formula  space group  case  functional  remark  result  experimental value
β-sodium tetrathiophosphate  -  -  DFT (r2SCAN)  -  volume 21 Å³ per atom  Na3PS4 (P-421c): volume 21.44 Å³/atom (300 K, diffraction)
Na2TiO3  P-1  -  HSE06, of the electrons alone, at long wavelengths  -  refractive index 1.902; birefringence 0.269  -
KAlSi2O6  P1  -  DFT (r2SCAN)  -  density 2.37 g/cm³; energy above competing phases 45 meV/atom; cohesive energy 6.08 eV/atom  KAlSi2O6 (leucite, I41/a): cohesive energy 5.7718 eV per atom (atomization enthalpy at 298 K, thermochemical enthalpies); KAlSi2O6 (low leucite, tetragonal, I41/a): density 2.47 g/cm³ (293 K)
GeSb3Te5I  R3m  -  r2SCAN+D4  -  calculated Kane energy of the transition across the least direct gap 1.06 eV; calculated height of the onset of absorption above the band gap 0.09 eV  -
MoH2  Fm-3m  -  DFT (r2SCAN)  -  volume 7 Å³ per atom  -
MoO3 (molybdic oxide)  R3c  -  DFT (r2SCAN)  -  volume 13 Å³ per atom  MoO3 (Pnma): volume 12.69 Å³/atom (diffraction)
orthorhombic hydrogen chloride  -  -  hybrid DFT (HSE06)  -  calculated band gap 7.3 eV  -
Cs2SrBr4  I-42d  -  r2SCAN+rVV10  -  density 4.29 g/cm³; energy above competing phases 60 meV/atom; cohesive energy 3.52 eV/atom  -
Sr2ZnMoN4  I-4  -  DFT (PBE)  -  net moment 0.0 μB per atom  -
MoMn2B4  Immm  -  PBE, from the Fermi surface  -  mean plasma frequency 4.14 eV  -
NbOBr2  C2  -  hybrid DFT (HSE06)  -  calculated least direct gap 1.99 eV  -
LuAcS3  Pnma  gap: HSE06, wavelength: 589, thickness: 500  PBEsol with independent particles and HSE06's gap, where absorption reaches 1 per μm  1.43 eV above the gap  photon energy at which absorption reaches 1 per μm 2.89 eV  -
cubic strontium dichloride  -  -  DFT (r2SCAN)  -  density 3.08 g/cm³; energy above competing phases -270 meV/atom; cohesive energy 4.32 eV/atom  density 3.052 g/cm³ (fluorite, 300 K, X-ray density), cohesive energy 302.7 kcal/mol (298 K)
ZnIn2Te4 (zinc indium telluride)  I-4  -  hybrid DFT (HSE06)  -  calculated least direct gap 1.73 eV  smallest direct gap 1.87 eV (reflectivity)
NbO2F (niobium dioxide fluoride)  Cc  -  hybrid DFT (HSE06)  -  calculated band gap 3.8 eV  NbO2F (alloy, Pm-3m): band gap 3.29 eV (UV-vis diffuse reflectance)
cotunnite-type strontium dihydride  Pnma  -  r2SCAN+rVV10  -  volume 15 Å³ per atom  volume 14.93 Å³/atom (293 K, diffraction)
NdRu2Ir2B4  P42  -  r2SCAN+rVV10  -  highest plasma frequency 3.41 eV; ratio of the highest to the middle plasma frequency 2.6  -
ordered Ta0.5Nb0.5Te2  P2/m  -  r2SCAN+rVV10  the magnetic order is undecided  largest atomic moment 0.22 μB; magnetisation 0.03 T; size of the spin polarisation at Fermi level 2 %; lead of parallel spins over the best other order 2 meV per magnetic atom  -
Bi2GeTe4  R3m  -  r2SCAN+rVV10  -  density 7.18 g/cm³; cohesive energy 2.92 eV/atom  Bi2GeTe4 (trigonal, R-3m): density 7.512 g/cm³ (X-ray density)
SnC2SbH7  R3m  -  r2SCAN+rVV10  -  density 2.85 g/cm³; energy above competing phases 74 meV/atom; cohesive energy 3.59 eV/atom  -
CaRhH3  Pm-3m  -  linear response in r2SCAN  -  electron-phonon coupling λ 0.16  -
K4Ge3Te6  C2  -  DFT (r2SCAN)  -  energy of formation -0.7 eV per atom  -
CrSb2S4I  C2/m  -  r2SCAN+rVV10  -  mean electron mass 1.58 electron masses  -
LiUO3  R3c  -  r2SCAN+U  -  volume 13 Å³ per atom  -